Compound	Space group	System	experiment	Method	Remark	Volume [Å³ per atom]
UNiGa	P6̄2m, no. 189	-	volume 17.32 Å³/atom (diffraction)	GGA-PBEsol	-	16.2
GeBi₂Sb₂S₇	P3m1, no. 156	-	-	r2SCAN+rVV10	-	24.2
C₁₀H₆As₄S₄	Fmmm, no. 69	-	-	rVV10	-	16.3
ZrW₂CrC₄	R3m, no. 160	-	-	MACE-MPA-0 (machine-learned potential)	-	10.4
In₂AlP₂As	I4/mmm, no. 139	-	-	PET-OMAD-S (machine-learned potential)	-	19.6
Co₂Ir₂NiAg	Amm2, no. 38	↑↑ spin arrangement	-	DFT-LDA	doubtful	12.3
Cs2BaZn2Se4	C2/m	-	-	r2SCAN meta-GGA	-	33.5
ordered Ba₁.₅Sr₀.₅NiBiO₆	P4̄m2, no. 115	-	-	r2SCAN meta-GGA	-	13.4